[DFT-PBEsol] InAlPAs (Pmm2), uniaxially strained by -0.5% along [001] (remark: doubtful): static εr = 13.1
[DFT-PBE] Na3ClI2 (P-3m1): static εr = 8.3
[DFT (LDA)] CdZnSSe (P3m1) (remark: doubtful): static εr = 10.3
[DFT-PBE] wurtzite GaN (P63mc), +1% biaxial strain in the (0001) plane: static εr = 11.2; vs experimental value: unstrained GaN (wurtzite, P63mc): static permittivity 8.9 (298 K)
[DFT-PBEsol] K2HgO2 (I4/mmm), uniaxially strained by +0.5% along [110]: static εr = 6.6
[DFT-PBEsol] ordered ZnS0.75Se0.25 (P3m1): static εr = 9.2
[DFT-PBE] ordered AlP0.5As0.5 (P-4m2), applied [100]–[001] shear of +1.8%: static εr = 11.0
[DFT-PBEsol] GaAl2P2N (Imm2) (remark: doubtful): static εr = 13.7
[DFT-PBE] ScCuS2 (P3m1): static εr = 20.8
[DFT (r2SCAN)] LaSc2S4Br (P4/mmm) (remark: doubtful): static εr = 14.2
[DFT-PBE] ordered Ge0.5Si2.5N4 (Pm): static εr = 8.5
[PBE+D3(BJ)] Ca2Cl3Br (P3m1): static εr = 5.4
[DFT-PBE] MgZnO2 (R3m): static εr = 7.8
[DFT-PBEsol] ordered Ga0.25Al0.75N (P3m1), uniaxial strain ∥ [0001]: +1.6%, transverse dimensions constant: static εr = 9.2
[DFT-PBEsol] GaI3O9 (P63), constrained to the AlI3O9 lattice: static εr = 10.9
[DFT-PBE] ZnZrO3 (R3c): static εr = 40.6
[DFT-PBE] LiMg6GaO8 (P4/mmm), -1% uniaxial strain along [110]: static εr = 15.0
[DFT-PBE] SnSiO4 (P-421m): static εr = 17.3
[DFT-PBEsol] Ga4P3As (Amm2), +2.25% uniaxial strain along [100] (remark: doubtful): static εr = 13.5
[DFT-PBE] LiBGeO4 (I-4): static εr = 6.7; vs experimental value: static permittivity 6.28 (polycrystal, 97% dense, Hakki-Coleman microwave resonator)
[DFT-PBEsol] 2H-CuInO2 (P63/mmc) (remark: doubtful): static εr = 8.7
[DFT-PBE] rock-salt NaF (Fm-3m), -1% biaxial strain in the (111) plane: static εr = 5.2; vs experimental value: unstrained NaF (Fm-3m): static permittivity 5.1 (table mostly at 300 K)
[DFT-PBE] Ba2H3NO6 (P-62m): static εr = 10.4
[DFT-PBE] anatase TiO2: static εr = 63.1; vs experimental value: static permittivity 31 (anatase, average over directions)
[DFT-PBEsol] K2SiO3 (Cmc21): static εr = 6.0
[DFT-PBE] MgZn3O4 (P3m1), +1% biaxial strain in the (0001) plane, other dimensions held (remark: doubtful): static εr = 9.6
[DFT-PBE] Sc2InN3 (P-3m1), under 1.5 GPa: static εr = 47.7
[DFT-PBEsol] CsCl-type CsBr, (110) biaxial strain, ε = -1.2%: static εr = 7.6; vs experimental value: unstrained CsBr (Pm-3m): static permittivity 6.51 (298 K, at 1 MHz)
[DFT-PBEsol] alpha-CaF2, applied [001]–[110] shear of +6.75%: static εr = 8.2; vs experimental value: unstrained CaF2 (fluorite, Fm-3m): static permittivity 6.81 (at 1 MHz)
[DFT-PBE] YLuSe2F2 (R-3m), (0001) biaxial strain, ε = -1.6%: static εr = 15.9
[DFT (r2SCAN)] alpha-LiAlO2, uniaxial strain ∥ [0001]: -1.5%, transverse dimensions constant: static εr = 10.5
[DFT-PBEsol] ZrGeO4 (I-4m2), under 6 GPa: static εr = 12.2